DFT results

1. Ge10SiC [Cm], neutral Ge vacancy (site 4 of 10), 36-atom cell: r²SCAN largest shift of a host atom 0.542 Å
2. LaCoNiAs2 [Cmme], Si substituting for As (4-fold site), 1 in 12: r²SCAN substitution energy 0.30 eV
3. Ta3WMo [C2/m], (001) surface, 11.1 Å film: PBEsol density of states within about 0.2 eV of the Fermi level 0.871 states/eV per atom
4. silver ferrite (001) [#15], film thickness 7.4 Å: r²SCAN calculated band gap 0.00 eV; vs expt.: bulk AgFeO2 (3-layer polytype, R-3m): optical gap = 1.82 eV (powder, diffuse reflectance)
5. InGa2PAs2 [Cm], S substituting for As (next to 3 Ga and 1 In), 1 in 12: PBEsol (remark: doubtful) substitution energy 0.18 eV
6. H2CoO2 [#164], 2D sheet, 1-layer slab: rev-vdW-DF2 cleavage energy 0.54 J/m2
7. diniobium carbide, (010) thin film, ~8 Å thick: rev-vdW-DF2 density of states within about 0.2 eV of the Fermi level 0.708 states/eV per atom
8. Sc5SiTe5 [P-1], neutral Sc-on-Te antisite (site 1 of 3), 33-atom cell: HSE06 density of states within about 0.4 eV of the Fermi level 0.376 states/eV per atom
9. PdHf2Si2 (100) [#71], film thickness 7.6 Å: LDA (remark: doubtful: it includes the strain energy of another functional's geometry) surface energy 2.59 J/m2
10. HfCuNS (11-20) [#166], film thickness 5.4 Å: PBEsol surface energy 1.32 J/m2
11. PdTe2 [P-3m1], S substituting for Te, 1 in 36: HSE06 (remark: doubtful: it includes the strain energy of another functional's geometry) substitution energy 0.59 eV
12. InNb [#139], Tl_In, 1 of 12 replaced: HSE06 (remark: doubtful: the cells may differ in a second way, such as a distortion that only some of them made, so their differences needn't come from the stated change) substitution energy 0.37 eV
13. In2BPAs2 (010) [#44], film thickness 7.8 Å: PBEsol calculated band gap 0.00 eV
14. Pd3Sr2P3 [#71], Ba_Sr (next to 6 P and 8 Pd), 1 of 8 replaced: SOGGA11 density of states within about 0.4 eV of the Fermi level 0.410 states/eV per atom
15. Hg2Zn2S3Se [Cm], (010) surface, 8.0 Å film: WC electron affinity 4.00 eV
16. Np2SO [P4/mmm]: SevenNet-l3i5 (machine-learned potential) shear modulus (Hill average) 38.37 GPa, Young's modulus (Hill average) 103.7 GPa, energy of mixing from NpS and NpO in the Fm-3m structure 363.6 meV/atom, Poisson's ratio (Hill average) 0.351, longitudinal speed of sound in a polycrystal 3.859 km/s, transverse speed of sound in a polycrystal 1.848 km/s
17. ordered Ba0.0625Sr0.9375 [#123], V_Sr^{0} (site 3 of 7), 32-atom simulation cell, Sr-rich chemical potentials: PBEsol defect formation energy 1.09 eV
18. Ru3Pt2Ag [Cm], (010) surface, 6.8 Å film: PBEsol density of states within about 0.2 eV of the Fermi level 1.439 states/eV per atom
19. Al2GaP3 (110) [#36], film thickness 7.6 Å: SCAN (remark: doubtful: it includes the strain energy of another functional's geometry) surface energy 0.92 J/m2
20. TiNi4Cu3 [Fmmm], Ta substituting for Ti, 1 in 4: r²SCAN density of states within about 0.4 eV of the Fermi level 0.600 states/eV per atom
21. NbWS4 [Cm], sheet, 2 layers: rev-vdW-DF2 density of states within about 0.2 eV of the Fermi level 0.485 states/eV per atom
22. minium (red lead): rSCAN calculated widest gap near the Fermi level 1.456 eV, calculated gap between filled and empty levels 1.456 eV; vs expt.: band gap = 2.25 eV (red lead)
23. Mo8Ta (110) [#139], film thickness 20.0 Å: HISS (remark: doubtful: it includes the strain energy of another functional's geometry) surface energy 3.56 J/m2
24. AlCo2Si2 [#164], In_Al, 1 of 9 replaced: PBEsol density of states within about 0.4 eV of the Fermi level 0.343 states/eV per atom
25. Ta3Al2C [P4132], Ni substituting for Al, 1 in 16: PET-OMat-S (machine-learned potential) substitution energy -0.29 eV
26. chalcopyrite ZnSiP2 [I-42d]: r²SCAN calculated widest gap near the Fermi level 1.558 eV, calculated gap between filled and empty levels 1.558 eV; vs expt.: band gap = 2.05 eV (chalcopyrite, single crystal, 298 K, approximate value)
27. Ge7Si4C [Cm], neutral Si-on-Ge antisite (site 4 of 7), 36-atom cell, from the pure elements: PBEsol defect formation energy -0.31 eV
28. Nb3Ta2C2N3 [#156], C_i^{0}, cell size N_atoms = 40: PBEsol density of states within about 0.4 eV of the Fermi level 0.295 states/eV per atom
29. BiAgBaTe3 (010) [#11], film thickness 4.5 Å: HISS calculated smallest direct gap 2.202 eV
30. Sc2S2Se [Immm], (100) surface, 7.4 Å film: r²SCAN electron affinity 3.89 eV
31. ordered Ge0.5Si3.5C [#160], C_i^{0}, cell size N_atoms = 30: r²SCAN largest shift of a host atom 1.332 Å
32. ordered Sc0.25In0.5Ga0.25N [#12]: AM05 calculated smallest direct gap 1.210 eV